Computed values

O4SiSn (space group I-4) by HSE06 → calculated smallest direct gap 5.170 eV
Fe5O8V (space group C2/m) by PBE+U → volume 11.5 Å³/atom
InAl3N4 (space group Pm) by PET-OMat-S (machine-learned potential) → volume 11.9 Å³/atom
Co8Fe2MnNi (space group Cmm2), ε_biax = -3.6% in the (001) plane by MEAM (force field) → energy relative to the unstrained cell 23.64 meV/atom, mean in-plane stress, positive in tension -9.776 GPa
ZB indium phosphide by MS2 → volume 25.7 Å³/atom; vs experimental value: volume = 25.27 Å³/atom (diffraction)
KLaO6Sn2 (space group P4/mmm), ε_biax = +2.4% in the (001) plane by r²SCAN → lattice constant a 4.152 Å, lattice constant c 8.058 Å, density 6.113 g/cm³, mean distance to the nearest neighbour 2.205 Å, shortest distance from Sn to its first shell of neighbours 1.994 Å, longest distance from Sn to its first shell of neighbours 2.094 Å
Ge4K3Li (space group Pnma) by mBJ → hole mass (harmonic mean over directions) 1.559 m_e
Ga2Se3TeTl2 (space group P3m1) by PBE+D3(BJ) → lowest optical phonon at the zone centre (negative if imaginary) 19.47 cm⁻¹
zinc silicon nitride (ZnSiN2) (space group P-6m2) by PET-OMAD-S (machine-learned potential) (remark: doubtful: it includes the strain energy of another functional's geometry) → formation energy 0.30 eV/atom
Br2Cl2HgMg (space group Cm) by PBE+D3(BJ) (remark: doubtful) → hole mass (harmonic mean over directions) 1.133 m_e
InGa2Sb3 (space group P3m1) by PBEsol → volume 30.6 Å³/atom
AlCGaO (space group R3m) by r²SCAN (remark: without LO-TO splitting) → highest zone-center phonon frequency 710 cm-1
cubic lithium bismuthide (space group Fm-3m), uniaxially strained by -2.25% along [111] by revPBE (remark: without LO-TO splitting) → highest zone-center phonon frequency 326 cm-1
MoS4W, isolated sheet, uniaxial strain εxx = +0.75%, x ∥ shortest lattice vector by PBEsol → electron affinity 4.09 eV
N3NbZr2 (space group P-3m1) by AM05 → density of states within about 0.2 eV of the Fermi level 0.373 states/eV per atom
magnesium silicon phosphide (MgSiP2) (space group R-3m) by PBE → calculated band gap 0.00 eV; vs experimental value: MgSiP2 (chalcopyrite, I-42d): band gap = 2.03 eV